tetragonal Au1 Se4 Y5 in I4/m, #87, (100) face, d_slab = 13.6 Å | DFT (PBEsol) | surface energy 1.02 J/m2
hexagonal As1 Pd1 Rh1 in P6̄2m, #189, (101̄0) face, d_slab = 16.7 Å | r2SCAN meta-GGA | mean distance to the nearest neighbour 2.449 Å | distance between the film's outermost nuclei 15.24 Å | shortest distance between two atoms 2.370 Å
monoclinic Cd1 Pb3 Sn1 Te5 in Cm, #8, bismuth dopant on a lead site (BiPb) (site 2 of 3), site fraction 1/9 | DFT (PBEsol) | lattice constant a 7.663 Å | lattice constant b 4.497 Å | lattice constant c 18.53 Å | mean distance from the doped site to its 6 nearest neighbours 3.158 Å | change in volume per atom 0.020 %
triclinic Mo1 S3 Te5 W3 in P1, #1, neutral vacant tellurium site (VTe) (site 3 of 5), 24-atom cell, chemical potentials of the pure elements | r2SCAN meta-GGA (remark: doubtful: it includes the strain energy of another functional's geometry) | formation energy 2.28 eV
tetragonal As1 Ba1 Mn2 P1 in I4mm, #107, (100) face, d_slab = 7.6 Å | DFT (PBEsol) | magnetic moment 0.83 μB/atom
monoclinic Mo1 Ni8 W1 in P2/m, #10 | DFT (PBEsol) | magnetic moment 0.32 μB/atom
rhombohedral Ag2 Ca4 Ga1 Zn1 in R3̄m, #166, (112̄0) face, d_slab = 7.7 Å | HSE06 hybrid DFT (remark: doubtful: it includes the strain energy of another functional's geometry) | surface energy 0.69 J/m2
hexagonal Co1 La1 in P6₃/mmc, #194, ruthenium dopant on a cobalt site (RuCo), site fraction 1/16 | DFT (PBEsol) | density of states within about 0.4 eV of the Fermi level 0.808 states/eV per atom | spin polarisation near the Fermi level -2.43 % | net spin moment of the cell 7.626 μB | largest spin moment on one atom 0.768 μB
trigonal Cd5 Te6 Zn1 in P31m, #157, (101̄0) face, d_slab = 20.4 Å | DFT-LDA (remark: doubtful: it includes the strain energy of another functional's geometry) | surface energy 0.35 J/m2
La2Ir2Al3 in C2/m | r²SCAN+SOC | volume 21.0 Å³/atom
hexagonal P1 Pd1 Sc1 in P6̄2m, #189 | PET-OMAD-S (machine-learned potential) | formation energy -1.30 eV/atom
Zr4RuRh in P4/mmm | DFT-LDA | density of states within about 0.2 eV of the Fermi level 0.829 states/eV per atom
NpSeO5 in P21/m, sheet, 1 layer | HSE06+D3(BJ) (remark: doubtful: the result may owe much to the strain of another method's geometry) | ionization potential 8.07 eV
tetragonal In7 Pd2 Sc1 in I4/mmm, #139, neutral carbon in an interstitial position (Cᵢ), 30-atom simulation cell | r2SCAN meta-GGA | density of states within about 0.4 eV of the Fermi level 0.334 states/eV per atom
monoclinic Al3 Ga1 In4 N8 in Cm, #8, neutral vacant aluminum site (VAl) (site 2 of 3), 32-atom cell, chemical potentials of the pure elements | DFT (PBEsol) (remark: doubtful: the cell, or its vacuum, may be too small for this result) | formation energy 8.62 eV
orthorhombic Al1 In6 Mg5 in Immm, #71, (001) face, d_slab = 6.8 Å | PET-OMAD-S (machine-learned potential) | surface energy 0.58 J/m2
monoclinic Cu1 Ge4 La2 Ni1 in C2, #5, lead dopant on a germanium site (PbGe) (site 2 of 4), site fraction 1/16 | PET-OMat-S (machine-learned potential) | substitution energy 1.07 eV
orthorhombic Au3 Cu1 La2 in Pmm2, #25 | WC | density of states within about 0.4 eV of the Fermi level 0.701 states/eV per atom
rhombohedral Ca1 I1 Mg1 Sb1 in R3̄m, #166, free-standing 2D crystal, N = 2 layers | HSE06+D3 | mean distance to the nearest neighbour 2.988 Å | height between the outermost atoms 25.51 Å | mean spacing of the layers 14.51 Å
Pd4Cu3Al2 in P-3m1, (10-10) surface, 10.9 Å film | DFT (PBEsol) | work function 4.62 eV
RbMgCrBr6 in P312 | DFT (PBEsol) (remark: doubtful) | electron effective mass 4.29 m_e
Ti4Ag4Cu4Al3Ga in P-43m | TM (remark: doubtful: it includes the strain energy of another functional's geometry) | formation energy -0.13 eV/atom
tetragonal Co1 Ir1 Ta4 in P4/mcc, #124 | DFT (PBEsol) | elastic constant C33 431.1 GPa | elastic constant C44 82.07 GPa | Poisson's ratio (Hill average) 0.347 | longitudinal speed of sound in a polycrystal 4.643 km/s | transverse speed of sound in a polycrystal 2.245 km/s | elastic Debye temperature 297.6 K
cubic Ge1 Mn6 Sn1 in Pm3̄, #200 | DFT (PBEsol) | volume 12.1 Å³/atom
alpha-Mg₂C₃, iron dopant on a magnesium site (FeMg), site fraction 1/16 | DFT (PBEsol) | net spin moment of the cell 4 μB | largest spin moment on one atom 2.937 μB
Sc2Pt2Ga in Immm | MACE-MPA-0 (machine-learned potential) | shear modulus (Hill average) 38.40 GPa | Young's modulus (Hill average) 104.5 GPa | Poisson's ratio (Hill average) 0.360 | longitudinal speed of sound in a polycrystal 4.228 km/s | transverse speed of sound in a polycrystal 1.976 km/s | elastic Debye temperature 250.2 K
orthorhombic Fe1 O4 S1 in Pmn2₁, #31, (100) face, d_slab = 5.9 Å | DFT (PBEsol) (remark: not the ground state) | surface energy 0.37 J/m2
Na2LiIrCl6 in R3, neutral H interstitial, 40-atom cell | v2-sregTM | net spin moment of the cell 1 μB | largest spin moment on one atom 0.574 μB
cubic BaSnO₃, molybdenum dopant on a tin site (MoSn), site fraction 1/7 | r²SCAN+rVV10 (remark: doubtful: the run may have ended in a false, metastable or unconverged electronic or spin state) | computed widest gap near the Fermi level 2.378 eV | computed gap between filled and empty levels 0.000 eV [measured: undoped BaSnO3 (cubic perovskite, Pm-3m): band gap 2.95 eV (single crystal, optical transmission)]
tetragonal Ca1 Nb2 Ru3 in P4/mmm, #123 | r2SCAN meta-GGA | volume 17.2 Å³/atom
trigonal Ca1 Cl6 Rb1 V1 in P312, #149 | DFT (PBEsol) | largest spin moment on one atom 1.840 μB
trigonal Np2 Rh9 Ta1 in P3̄m1, #164 | MACE-MPA-0 (machine-learned potential) | volume 15.8 Å³/atom